Calculated properties

Compound  Symmetry  Case  Method  Remark  Result  experiment
Co4NiGe  P-6m2  -  DFT (LDA)  -  D(E) averaged from about 0.2 eV below to about 0.2 eV above EF 1.454 states/eV per atom; spin polarization P close to the Fermi level -66.10 %; max. atomic spin moment ms 1.383 Bohr magnetons  -
AgInBi2  C2/m  on the lattice of AgInSn2  DFT-r2SCAN  -  D(E) averaged from about 0.2 eV below to about 0.2 eV above EF 0.447 states/eV per atom; mean Fermi speed 10.06 10⁵ m/s  -
LiMgIn2  F-43m  -  DFT (LDA)  -  D(E) averaged from about 0.2 eV below to about 0.2 eV above EF 0.495 states/eV per atom; mean Fermi speed 9.215 10⁵ m/s  -
NiW2  Fm-3m  on the lattice of NiCu2  WC  -  D(E) averaged from about 0.2 eV below to about 0.2 eV above EF 1.001 states/eV per atom; mean Fermi speed 4.582 10⁵ m/s; max. atomic spin moment ms 0.000 Bohr magnetons  -
PbHgF3  R3c  on the lattice of CaHgF3  DFT-PBEsol  -  D(E) averaged from about 0.2 eV below to about 0.2 eV above EF 0.467 states/eV per atom  -
2H-silver nickelate  P63/mmc  -  DFT-PBE  -  D(E) averaged from about 0.2 eV below to about 0.2 eV above EF 0.517 states/eV per atom; max. atomic spin moment ms 0.742 Bohr magnetons  AgNiO2 (2H hexagonal, charge-ordered sqrt3 x sqrt3 cell, P6322): ordered moment 1.522 μB (for Ni, 4 K, neutron powder diffraction)
NaMoO2  R-3m  +1.5% biaxial strain in the (11-20) plane  DFT-r2SCAN  -  D(E) averaged from about 0.2 eV below to about 0.2 eV above EF 0.261 states/eV per atom; mean Fermi speed 6.413 10⁵ m/s  -
YSi2  P6/mmm  -  vdW-DF2  -  D(E) averaged from about 0.2 eV below to about 0.2 eV above EF 0.623 states/eV per atom; mean Fermi speed 6.532 10⁵ m/s  -
iron platinum  Pm-3m  -  AM05  not the ground state  D(E) averaged from about 0.2 eV below to about 0.2 eV above EF 1.497 states/eV per atom; mean Fermi speed 3.006 10⁵ m/s; spin polarization P close to the Fermi level -82.10 %; max. atomic spin moment ms 2.991 Bohr magnetons  FePt (P4/mmm): ordered moment 2.8 μB (for Fe)
SnSTe  R3m  on the lattice of ReSTe  r²SCAN+D3(BJ)  -  D(E) averaged from about 0.2 eV below to about 0.2 eV above EF 0.425 states/eV per atom; mean Fermi speed 9.110 10⁵ m/s  -
cubic Laves phase CaPd2  -  -  DFT (LDA)  -  D(E) averaged from about 0.2 eV below to about 0.2 eV above EF 0.590 states/eV per atom  -
CSi7  R3  -  DFT-r2SCAN  -  D(E) averaged from about 0.2 eV below to about 0.2 eV above EF 0.112 states/eV per atom  -